Relaxed structures from a DFT study of Au on Li's site in LiNbO3 (R3c)

They can include metastable forms and reference structures, such as a clean host or a free molecule. Learned potentials proposed many of the starting structures, and made any amorphous part.

A periodic cell (AuLi37Nb38O114, charge +2), relaxed in r2SCAN:
190
Lattice="7.7065 10.3818 4.6279 12.8441 -1.4831 -4.6279 -5.1376 11.8649 -4.6279" pbc="T T T"
Au 7.657 10.354 -9.167
O 8.326 8.998 -7.809
O 8.535 11.633 -7.84
O 5.892 10.579 -7.408
Li 10.268 8.897 -6.965
Li 7.7 13.349 -6.977
Li 5.078 8.861 -6.904
Nb 10.305 5.932 -6.23
Nb 2.544 10.355 -6.218
Nb 7.657 10.371 -6.165
Nb 10.262 14.831 -6.223
O 12.161 3.002 -5.365
O 9.291 4.569 -5.364
O 11.959 5.749 -5.353
O 6.822 5.751 -5.377
O 4.467 7.469 -5.365
O 9.582 7.484 -5.401
O 11.854 9.016 -5.369
O -0.833 10.151 -5.383
O 9.371 10.206 -5.4
O 12.17 11.917 -5.364
O 9.273 13.441 -5.388
O 4.15 13.46 -5.361
O 6.82 14.645 -5.361
O 11.945 14.635 -5.366
O 11.854 17.904 -5.366
O 1.584 8.986 -5.344
O 6.74 8.983 -5.325
O 4.207 10.186 -5.325
O 1.878 11.92 -5.346
O 7.028 11.924 -5.339
O 9.589 16.365 -5.349
Li 10.282 2.955 -4.627
Li 2.574 7.395 -4.611
Li 7.716 7.392 -4.605
Li 12.849 7.411 -4.619
Li 0.032 11.812 -4.637
Li 5.127 11.856 -4.623
Li 10.278 11.859 -4.626
Li 7.707 16.309 -4.616
Li 12.802 16.285 -4.638
Nb -2.41 13.365 -4.015
Nb 15.37 17.619 -4.02
Nb 10.167 0.014 -3.86
Nb 12.852 4.436 -3.912
Nb 7.739 4.45 -3.939
Nb 0 8.884 -3.913
Nb 5.119 8.885 -3.897
Nb 10.277 8.885 -3.928
Nb 2.563 13.316 -3.937
Nb 12.84 13.344 -3.919
Nb 7.72 13.357 -3.908
Nb 10.265 17.798 -3.912
O 5.822 1.548 -3.054
O 10.957 1.547 -3.066
O 13.846 3.068 -3.051
O 6.034 4.287 -3.062
O 11.171 4.26 -3.051
O 8.398 5.991 -3.057
O 13.534 5.979 -3.055
O 11.27 7.527 -3.061
O -1.693 8.71 -3.056
O 8.601 8.715 -3.058
O 13.741 8.713 -3.063
O 10.954 10.433 -3.068
O 8.707 11.983 -3.052
O 13.849 11.981 -3.058
O 11.172 13.17 -3.05
O 16.309 13.161 -3.052
O 13.534 14.896 -3.064
O 0.996 16.43 -3.055
O 3.47 17.624 -3.052
O 13.74 17.633 -3.063
O 8.502 -0.122 -3.039
O 3.563 3.075 -3.04
O 8.699 3.086 -3.049
O 3.254 5.977 -3.044
O 0.993 7.522 -3.039
O 6.124 7.527 -3.035
O 3.449 8.702 -3.032
O 0.68 10.437 -3.046
O 5.819 10.431 -3.046
O 16.113 10.427 -3.048
O -1.585 11.975 -3.042
O 3.561 11.988 -3.045
O 0.896 13.171 -3.045
O 6.04 13.163 -3.044
O -1.883 14.871 -3.043
O 3.262 14.89 -3.049
O 8.409 14.893 -3.046
O 6.138 16.421 -3.047
O 11.277 16.441 -3.049
O 16.387 16.412 -3.048
O 8.601 17.613 -3.038
O 10.947 19.353 -3.049
Li 7.681 1.511 -2.286
Li 0.003 5.938 -2.316
Li 5.139 5.947 -2.301
Li 10.28 5.926 -2.313
Li 15.387 5.904 -2.314
Li 2.573 10.371 -2.317
Li 7.712 10.378 -2.307
Li 12.842 10.377 -2.321
Li 0.011 14.837 -2.29
Li 5.157 14.814 -2.309
Li 10.283 14.829 -2.309
Li 15.408 14.798 -2.29
Li 7.73 19.257 -2.307
Nb 0.059 3.02 -1.668
Nb 17.851 7.421 -1.689
Nb 2.605 16.25 -1.667
Nb 5.214 20.703 -1.675
Nb 5.197 3.025 -1.65
Nb 10.286 2.954 -1.608
Nb 2.559 7.405 -1.595
Nb 7.713 7.412 -1.608
Nb 12.848 7.401 -1.613
Nb -0.003 11.859 -1.611
Nb 5.151 11.861 -1.604
Nb 10.28 11.853 -1.61
Nb 15.418 11.862 -1.617
Nb 7.712 16.3 -1.597
Nb 12.855 16.311 -1.615
O 2.183 0.098 -0.873
O 12.182 8.95 -0.765
O 19.561 10.442 -0.781
O 14.436 10.485 -0.754
O 11.965 11.68 -0.756
O 1.861 17.866 -0.774
O 1.674 20.624 -0.8
O 4.233 1.638 -0.689
O 1.685 2.786 -0.741
O 6.842 2.802 -0.747
O 4.457 4.513 -0.74
O 9.596 4.501 -0.736
O 1.564 6.033 -0.737
O 11.857 6.036 -0.747
O 6.715 6.055 -0.729
O 4.239 7.232 -0.721
O 9.391 7.23 -0.738
O 14.533 7.22 -0.744
O 17.304 8.937 -0.691
O 1.881 8.952 -0.734
O 7.03 8.953 -0.735
O 4.144 10.498 -0.739
O 9.283 10.497 -0.74
O 1.689 11.693 -0.733
O 6.82 11.681 -0.734
O 17.102 11.673 -0.741
O 4.46 13.41 -0.737
O 9.604 13.398 -0.73
O 14.739 13.401 -0.74
O 6.716 14.938 -0.725
O 11.862 14.945 -0.729
O 1.583 14.964 -0.741
O 4.243 16.147 -0.73
O 9.39 16.124 -0.728
O 7.028 17.836 -0.723
O 4.147 19.43 -0.726
Li 2.572 4.466 0.012
Li 7.713 4.46 -0.009
Li 5.145 8.897 -0.029
Li 10.296 8.897 -0.033
Li 15.384 8.865 0.017
Li 7.716 13.331 -0.017
Li 12.859 13.33 -0.014
Li 2.579 13.363 0.005
Li 5.165 17.796 -0.001
Nb 5.138 5.932 0.71
Nb 10.282 5.902 0.687
Nb 2.544 10.421 0.67
Nb 7.707 10.364 0.707
Nb 12.878 10.378 0.683
Nb 5.145 14.819 0.708
Nb 10.314 14.823 0.688
O 11.003 7.451 1.548
O 11.192 10.162 1.497
O 3.46 5.736 1.586
O 5.818 7.472 1.594
O 3.544 9.008 1.573
O 8.712 9.016 1.581
O 13.834 9.001 1.583
O 6.022 10.201 1.573
O 8.395 11.909 1.577
O 6.134 13.463 1.593
O 8.602 14.643 1.58
O 5.816 16.372 1.584
Li 10.298 11.804 2.23
Li 7.713 7.439 2.255
Li 5.165 11.862 2.328

A periodic cell (AuLi37Nb38O114, charge +4), relaxed in r2SCAN:
190
Lattice="7.7065 10.3818 4.6279 12.8441 -1.4831 -4.6279 -5.1376 11.8649 -4.6279" pbc="T T T"
Au 7.705 10.381 -9.098
O 8.373 9 -7.818
O 6.175 10.494 -7.818
O 8.566 11.65 -7.819
Li 5.118 8.879 -6.992
Li 10.297 8.892 -6.994
Li 7.697 13.371 -6.992
Nb 10.301 5.951 -6.261
Nb 2.57 10.346 -6.261
Nb 10.242 14.844 -6.261
Nb 7.704 10.381 -6.139
O 12.157 3.006 -5.388
O 9.268 4.588 -5.392
O 6.805 5.746 -5.398
O 11.95 5.755 -5.375
O 4.451 7.476 -5.396
O 9.581 7.503 -5.427
O 1.576 9.016 -5.375
O 6.729 8.986 -5.395
O 11.847 9.016 -5.396
O -0.908 10.213 -5.388
O 4.273 10.196 -5.427
O 9.4 10.234 -5.396
O 1.905 11.923 -5.392
O 6.985 11.923 -5.395
O 12.169 11.92 -5.398
O 9.259 13.445 -5.427
O 4.139 13.477 -5.398
O 11.939 14.632 -5.393
O 6.816 14.651 -5.397
O 9.588 16.371 -5.375
O 11.866 17.924 -5.387
Li 10.286 3.039 -4.684
Li 2.563 7.41 -4.652
Li 0.055 11.816 -4.684
Li 12.772 16.287 -4.684
Li 7.71 7.396 -4.64
Li 12.849 7.413 -4.643
Li 5.117 11.869 -4.64
Li 10.286 11.878 -4.641
Li 7.702 16.32 -4.643
Nb 10.123 0.164 -4.063
Nb -2.354 13.394 -4.063
Nb 15.342 17.584 -4.062
Nb 7.745 4.456 -3.972
Nb 2.553 13.306 -3.972
Nb 12.813 13.379 -3.972
Nb 12.848 4.451 -3.941
Nb -0.003 8.891 -3.941
Nb 5.113 8.894 -3.939
Nb 10.287 8.881 -3.939
Nb 7.712 13.368 -3.939
Nb 10.267 17.801 -3.942
O 8.602 -0.155 -3.062
O 5.816 1.54 -3.087
O 10.971 1.537 -3.083
O 3.549 3.083 -3.082
O 8.7 3.078 -3.092
O 13.853 3.076 -3.085
O 6.02 4.275 -3.084
O 11.162 4.26 -3.087
O 3.25 5.991 -3.077
O 8.389 5.984 -3.081
O 13.524 5.982 -3.069
O 0.983 7.54 -3.066
O 6.129 7.542 -3.086
O 11.272 7.525 -3.074
O -1.697 8.709 -3.085
O 3.446 8.72 -3.073
O 8.599 8.714 -3.09
O 13.733 8.719 -3.078
O 0.674 10.447 -3.087
O 5.813 10.439 -3.09
O 10.951 10.437 -3.087
O 16.101 10.432 -3.082
O -1.588 11.974 -3.084
O 3.554 11.987 -3.081
O 8.701 11.991 -3.09
O 13.834 11.976 -3.084
O 0.881 13.171 -3.092
O 6.033 13.166 -3.087
O 11.17 13.173 -3.081
O 16.305 13.167 -3.087
O -1.87 14.871 -3.063
O 3.258 14.892 -3.084
O 8.394 14.9 -3.074
O 13.53 14.895 -3.092
O 0.993 16.437 -3.087
O 6.13 16.434 -3.078
O 11.276 16.437 -3.087
O 16.38 16.427 -3.063
O 3.462 17.629 -3.081
O 8.604 17.622 -3.068
O 13.73 17.632 -3.082
O 10.956 19.359 -3.085
Li 10.279 5.934 -2.35
Li 15.379 5.912 -2.351
Li 7.68 1.497 -2.312
Li -0.003 5.969 -2.349
Li 5.142 5.971 -2.338
Li 2.567 10.375 -2.349
Li 7.704 10.381 -2.343
Li 12.805 10.367 -2.338
Li 0.023 14.844 -2.312
Li 5.166 14.805 -2.339
Li 10.268 14.835 -2.349
Li 15.411 14.802 -2.312
Li 7.738 19.262 -2.35
Nb 5.188 3.049 -1.71
Nb 0.085 3.071 -1.733
Nb 17.845 7.437 -1.732
Nb 15.312 11.867 -1.71
Nb 2.613 16.225 -1.71
Nb 5.184 20.633 -1.733
Nb 10.286 2.955 -1.641
Nb 2.564 7.412 -1.627
Nb 7.701 7.423 -1.639
Nb 12.845 7.412 -1.626
Nb -0.017 11.858 -1.642
Nb 5.145 11.862 -1.639
Nb 10.267 11.857 -1.639
Nb 7.704 16.317 -1.626
Nb 12.844 16.328 -1.641
O 4.147 1.563 -0.81
O 1.678 2.778 -0.763
O 6.801 2.784 -0.773
O 4.44 4.49 -0.755
O 9.582 4.503 -0.764
O 1.555 6.05 -0.768
O 11.852 6.048 -0.763
O 6.693 6.059 -0.771
O 9.379 7.229 -0.768
O 14.531 7.222 -0.769
O 1.878 8.955 -0.762
O 7.018 8.961 -0.775
O 17.302 8.964 -0.762
O 4.138 10.508 -0.767
O 9.278 10.497 -0.776
O 14.438 10.5 -0.755
O 1.677 11.694 -0.765
O 6.819 11.686 -0.776
O 11.953 11.667 -0.771
O 17.119 11.709 -0.809
O 4.468 13.417 -0.771
O 9.597 13.407 -0.768
O 14.735 13.397 -0.773
O 11.855 14.946 -0.764
O 1.578 14.962 -0.772
O 9.384 16.141 -0.763
O 4.235 16.154 -0.755
O 1.847 17.87 -0.809
O 7.028 17.873 -0.768
O 4.133 19.402 -0.762
O 4.235 7.233 -0.749
O 12.165 8.95 -0.749
O 6.714 14.96 -0.749
Li 7.679 4.457 -0.057
Li 5.143 8.912 -0.083
Li 10.257 8.898 -0.084
Li 7.713 13.334 -0.084
Li 12.846 13.321 -0.057
Li 2.587 13.364 -0.057
Li 2.557 4.496 -0.018
Li 15.375 8.866 -0.019
Li 5.181 17.782 -0.018
Nb 10.253 5.873 0.632
Nb 2.525 10.426 0.632
Nb 10.332 14.843 0.632
Nb 5.14 5.94 0.685
Nb 7.704 10.381 0.668
Nb 12.832 10.38 0.685
Nb 5.14 14.822 0.685
O 10.968 7.458 1.544
O 3.542 9.017 1.545
O 8.701 9.015 1.532
O 6.023 10.203 1.532
O 8.391 11.928 1.531
O 8.603 14.669 1.545
O 3.459 5.738 1.559
O 5.825 7.476 1.581
O 13.849 9.026 1.559
O 11.16 10.207 1.581
O 6.127 13.462 1.581
O 5.806 16.38 1.559
Li 7.707 7.425 2.192
Li 5.142 11.858 2.189
Li 10.265 11.861 2.189
O 6.848 8.816 3.842
O 9.489 10.421 3.842
O 6.778 11.906 3.842

A periodic cell (AuLi37Nb38O114), relaxed in r2SCAN with forces of up to 0.10 eV/Å left:
190
Lattice="7.7065 10.3818 4.6279 12.8441 -1.4831 -4.6279 -5.1376 11.8649 -4.6279" pbc="T T T"
O 8.402 8.897 -7.592
O 6.07 10.518 -7.592
O 8.636 11.721 -7.6
Li 5.131 8.889 -6.916
Li 10.285 8.897 -6.918
Li 7.703 13.354 -6.92
Nb 10.28 5.928 -6.225
Nb 2.561 10.378 -6.226
Nb 7.705 10.381 -6.245
Nb 10.276 14.836 -6.225
O 12.166 3.079 -5.377
O 9.287 4.563 -5.354
O 6.816 5.762 -5.357
O 11.957 5.769 -5.353
O 4.453 7.469 -5.353
O 1.58 9.009 -5.355
O 11.853 9.021 -5.353
O -0.86 10.174 -5.373
O 1.876 11.921 -5.356
O 12.149 11.922 -5.36
O 4.147 13.461 -5.359
O 6.808 14.656 -5.351
O 11.953 14.66 -5.353
O 9.578 16.372 -5.355
O 11.803 17.908 -5.377
O 9.594 7.464 -5.348
O 6.709 9.026 -5.343
O 4.232 10.205 -5.347
O 9.376 10.198 -5.342
O 7.03 11.921 -5.344
O 9.286 13.476 -5.349
Li 10.278 2.965 -4.615
Li 2.572 7.416 -4.614
Li 7.706 7.422 -4.61
Li 12.842 7.421 -4.612
Li -0.004 11.863 -4.615
Li 5.142 11.861 -4.611
Li 10.268 11.863 -4.611
Li 7.703 16.311 -4.614
Li 12.853 16.33 -4.619
Nb 10.252 -0.004 -3.887
Nb 7.71 4.453 -3.919
Nb 12.846 4.454 -3.914
Nb 0.001 8.893 -3.914
Nb 5.143 8.901 -3.916
Nb 10.267 8.902 -3.916
Nb 2.568 13.339 -3.92
Nb 7.704 13.339 -3.917
Nb 12.837 13.349 -3.92
Nb -2.565 13.368 -3.89
Nb 10.27 17.797 -3.916
Nb 15.431 17.777 -3.887
O 6.031 4.285 -3.052
O 13.819 11.978 -3.051
O 3.266 14.876 -3.053
O 8.565 -0.161 -3.043
O 5.819 1.546 -3.045
O 10.951 1.542 -3.027
O 3.56 3.091 -3.042
O 8.696 3.091 -3.039
O 13.837 3.088 -3.042
O 11.17 4.27 -3.04
O 3.258 5.991 -3.049
O 8.395 5.993 -3.044
O 13.527 5.999 -3.047
O 0.998 7.531 -3.049
O 6.132 7.536 -3.037
O 11.265 7.537 -3.044
O -1.679 8.716 -3.044
O 3.461 8.719 -3.045
O 8.597 8.72 -3.037
O 13.73 8.723 -3.049
O 0.679 10.435 -3.041
O 5.822 10.438 -3.036
O 10.954 10.44 -3.037
O 16.091 10.438 -3.041
O -1.575 11.987 -3.03
O 3.56 11.978 -3.044
O 8.696 11.984 -3.037
O 0.894 13.166 -3.041
O 6.028 13.164 -3.039
O 11.161 13.171 -3.045
O 16.3 13.164 -3.045
O -1.857 14.907 -3.041
O 8.389 14.887 -3.045
O 13.524 14.882 -3.037
O 0.997 16.431 -3.045
O 6.127 16.429 -3.049
O 11.265 16.438 -3.041
O 16.405 16.392 -3.041
O 3.463 17.615 -3.039
O 8.591 17.614 -3.05
O 13.737 17.611 -3.031
O 10.956 19.34 -3.043
Li 7.697 1.493 -2.297
Li 5.14 5.94 -2.303
Li 10.275 5.933 -2.305
Li 15.385 5.917 -2.302
Li 0.001 5.966 -2.304
Li 2.568 10.379 -2.307
Li 7.706 10.381 -2.295
Li 12.834 10.379 -2.303
Li 0.011 14.831 -2.298
Li 5.143 14.823 -2.305
Li 10.273 14.831 -2.308
Li 15.408 14.817 -2.295
Li 7.73 19.263 -2.304
Nb 0.041 3.06 -1.657
Nb 17.889 7.413 -1.66
Nb 5.186 20.69 -1.652
Nb 5.156 2.977 -1.604
Nb 10.273 2.959 -1.604
Nb 2.571 7.423 -1.606
Nb 7.706 7.415 -1.602
Nb 12.834 7.414 -1.605
Nb -0.009 11.869 -1.606
Nb 5.135 11.863 -1.601
Nb 10.273 11.866 -1.602
Nb 15.39 11.876 -1.604
Nb 2.568 16.285 -1.603
Nb 7.711 16.308 -1.607
Nb 12.851 16.319 -1.607
O 2.139 0.101 -0.78
O 19.396 10.725 -0.773
O 1.576 20.303 -0.79
O 4.19 1.647 -0.694
O 1.667 2.8 -0.71
O 6.834 2.796 -0.734
O 4.448 4.523 -0.744
O 9.586 4.509 -0.727
O 6.717 6.048 -0.732
O 11.849 6.046 -0.735
O 1.582 6.058 -0.727
O 4.246 7.239 -0.741
O 9.386 7.233 -0.73
O 14.508 7.242 -0.725
O 17.29 8.949 -0.713
O 1.877 8.96 -0.736
O 7.034 8.96 -0.727
O 12.155 8.958 -0.74
O 4.137 10.498 -0.733
O 9.272 10.511 -0.725
O 14.405 10.491 -0.743
O 1.677 11.687 -0.727
O 6.811 11.677 -0.725
O 11.95 11.693 -0.729
O 17.025 11.706 -0.694
O 4.447 13.403 -0.731
O 9.59 13.414 -0.733
O 14.709 13.421 -0.735
O 1.571 14.92 -0.736
O 6.714 14.949 -0.741
O 11.85 14.949 -0.729
O 4.262 16.129 -0.744
O 9.389 16.141 -0.736
O 1.897 17.775 -0.684
O 7.024 17.846 -0.728
O 4.154 19.398 -0.71
Li 7.706 4.449 0.017
Li 2.574 4.461 0.019
Li 5.139 8.896 -0.015
Li 10.274 8.901 -0.01
Li 15.398 8.9 0.017
Li 2.568 13.344 0.018
Li 7.703 13.35 -0.013
Li 12.842 13.35 0.016
Li 5.145 17.784 0.016
Nb 5.128 5.916 0.698
Nb 10.265 5.907 0.695
Nb 2.55 10.399 0.695
Nb 7.705 10.384 0.728
Nb 12.858 10.381 0.699
Nb 5.128 14.845 0.698
Nb 10.303 14.838 0.69
O 5.796 7.474 1.539
O 8.715 8.984 1.544
O 5.981 10.206 1.534
O 11.177 10.182 1.546
O 8.411 11.955 1.549
O 6.141 13.488 1.544
O 3.452 5.756 1.583
O 10.989 7.456 1.574
O 3.529 8.995 1.576
O 13.835 9.01 1.584
O 8.595 14.693 1.567
O 5.829 16.376 1.584
Li 7.663 7.373 2.312
Li 10.325 11.842 2.311
Li 5.124 11.925 2.317
Au 7.67 10.361 3.876

A periodic cell (AuLi37Nb38O114, charge +1, atomic moments summing to 0.9 μB), relaxed in r2SCAN with forces of up to 0.17 eV/Å left:
190
Lattice="7.7065 10.3818 4.6279 12.8441 -1.4831 -4.6279 -5.1376 11.8649 -4.6279" pbc="T T T"
O 8.354 8.946 -7.709
O 8.593 11.687 -7.715
O 5.955 10.557 -7.461
Li 5.098 8.87 -6.903
Li 10.267 8.896 -6.948
Li 7.706 13.351 -6.947
Nb 10.298 5.933 -6.224
Nb 2.556 10.367 -6.218
Nb 7.683 10.372 -6.197
Nb 10.27 14.838 -6.223
O 12.162 3.043 -5.369
O 9.292 4.572 -5.355
O 6.822 5.763 -5.371
O 11.961 5.765 -5.351
O 4.467 7.472 -5.363
O 9.587 7.482 -5.381
O 11.855 9.021 -5.361
O -0.83 10.158 -5.384
O 9.377 10.205 -5.374
O 12.161 11.921 -5.361
O 4.158 13.461 -5.359
O 9.284 13.455 -5.373
O 6.82 14.648 -5.36
O 11.95 14.653 -5.36
O 11.832 17.9 -5.371
O 1.593 8.995 -5.348
O 6.738 9.001 -5.328
O 4.226 10.195 -5.337
O 1.88 11.922 -5.346
O 7.038 11.921 -5.34
O 9.581 16.368 -5.35
Li 10.281 2.964 -4.619
Li 2.576 7.403 -4.613
Li 7.715 7.406 -4.604
Li 12.85 7.419 -4.615
Li 0.013 11.842 -4.632
Li 5.142 11.859 -4.622
Li 10.275 11.861 -4.617
Li 7.704 16.311 -4.615
Li 12.822 16.303 -4.629
Nb 15.398 17.688 -3.957
Nb 10.207 0.007 -3.876
Nb 12.854 4.444 -3.912
Nb 7.722 4.455 -3.925
Nb 0.001 8.892 -3.914
Nb 5.132 8.895 -3.904
Nb 10.274 8.893 -3.922
Nb 2.57 13.334 -3.925
Nb 12.836 13.348 -3.918
Nb -2.488 13.373 -3.945
Nb 7.718 13.351 -3.912
Nb 10.269 17.801 -3.913
O 10.959 1.549 -3.054
O 6.033 4.29 -3.058
O 3.256 5.984 -3.05
O 8.398 5.999 -3.053
O 13.537 5.99 -3.052
O 11.271 7.531 -3.056
O -1.687 8.719 -3.052
O 13.739 8.721 -3.059
O 10.955 10.437 -3.053
O 13.835 11.981 -3.059
O 13.53 14.893 -3.052
O 6.135 16.425 -3.053
O 13.735 17.625 -3.056
O 8.536 -0.133 -3.043
O 5.823 1.55 -3.049
O 3.56 3.079 -3.038
O 8.701 3.093 -3.043
O 13.843 3.075 -3.048
O 11.175 4.27 -3.043
O 0.996 7.525 -3.046
O 6.127 7.533 -3.032
O 3.457 8.713 -3.039
O 8.601 8.723 -3.048
O 0.684 10.438 -3.041
O 5.825 10.438 -3.04
O 16.11 10.435 -3.041
O -1.577 11.984 -3.036
O 3.567 11.987 -3.045
O 8.704 11.983 -3.044
O 0.902 13.175 -3.038
O 6.041 13.169 -3.04
O 11.165 13.174 -3.048
O 16.302 13.17 -3.05
O -1.858 14.89 -3.042
O 3.265 14.893 -3.048
O 8.404 14.893 -3.049
O 0.998 16.433 -3.047
O 11.27 16.442 -3.043
O 16.39 16.405 -3.041
O 3.467 17.632 -3.046
O 8.595 17.619 -3.046
O 10.955 19.347 -3.046
Li 7.691 1.505 -2.291
Li 5.139 5.944 -2.302
Li 10.28 5.932 -2.311
Li 15.388 5.912 -2.313
Li 0.002 5.954 -2.314
Li 2.576 10.378 -2.314
Li 7.711 10.382 -2.297
Li 12.84 10.379 -2.312
Li 0.016 14.838 -2.292
Li 5.153 14.822 -2.307
Li 10.277 14.831 -2.309
Li 15.407 14.808 -2.288
Li 7.735 19.263 -2.307
Nb 0.042 3.039 -1.66
Nb 17.87 7.412 -1.671
Nb 5.209 20.699 -1.664
Nb 5.176 2.995 -1.621
Nb 10.285 2.956 -1.607
Nb 2.562 7.415 -1.6
Nb 7.712 7.414 -1.602
Nb 12.846 7.406 -1.609
Nb -0.004 11.864 -1.608
Nb 5.146 11.867 -1.601
Nb 10.278 11.86 -1.603
Nb 15.406 11.874 -1.61
Nb 2.585 16.28 -1.634
Nb 7.714 16.308 -1.601
Nb 12.855 16.314 -1.611
O 2.18 0.094 -0.831
O 12.173 8.954 -0.758
O 14.423 10.489 -0.751
O 19.466 10.584 -0.802
O 1.633 20.481 -0.827
O 4.214 1.651 -0.676
O 1.668 2.788 -0.721
O 6.847 2.803 -0.745
O 4.454 4.522 -0.746
O 9.596 4.507 -0.732
O 1.573 6.043 -0.734
O 11.856 6.04 -0.743
O 6.722 6.053 -0.729
O 4.242 7.237 -0.735
O 9.392 7.239 -0.733
O 14.529 7.233 -0.738
O 17.305 8.937 -0.693
O 1.881 8.96 -0.736
O 7.031 8.958 -0.723
O 4.15 10.501 -0.732
O 9.283 10.503 -0.726
O 1.689 11.693 -0.729
O 6.818 11.685 -0.724
O 11.959 11.691 -0.744
O 17.063 11.7 -0.713
O 4.453 13.411 -0.734
O 9.594 13.402 -0.728
O 14.724 13.419 -0.742
O 6.715 14.948 -0.737
O 11.856 14.946 -0.73
O 1.58 14.952 -0.739
O 4.254 16.147 -0.74
O 9.393 16.131 -0.736
O 1.885 17.841 -0.726
O 7.026 17.842 -0.725
O 4.157 19.427 -0.71
Li 2.573 4.465 0.012
Li 7.712 4.457 0.002
Li 5.143 8.892 -0.021
Li 10.295 8.903 -0.021
Li 15.392 8.885 0.017
Li 7.705 13.345 -0.014
Li 12.855 13.34 0.001
Li 2.575 13.362 0.009
Li 5.161 17.797 0.007
Nb 5.13 5.924 0.702
Nb 10.273 5.905 0.691
Nb 2.551 10.417 0.683
Nb 7.707 10.374 0.718
Nb 12.873 10.38 0.689
Nb 5.135 14.84 0.701
Nb 10.309 14.827 0.694
O 11.185 10.169 1.513
O 3.453 5.746 1.584
O 5.801 7.476 1.559
O 10.997 7.455 1.559
O 3.545 9.008 1.571
O 8.705 9.024 1.6
O 13.841 9.007 1.582
O 6.031 10.207 1.597
O 8.391 11.915 1.598
O 6.141 13.486 1.562
O 8.598 14.662 1.576
O 5.82 16.383 1.582
Li 7.68 7.431 2.287
Li 10.3 11.816 2.274
Li 5.161 11.895 2.325
Au 7.675 10.375 4.559
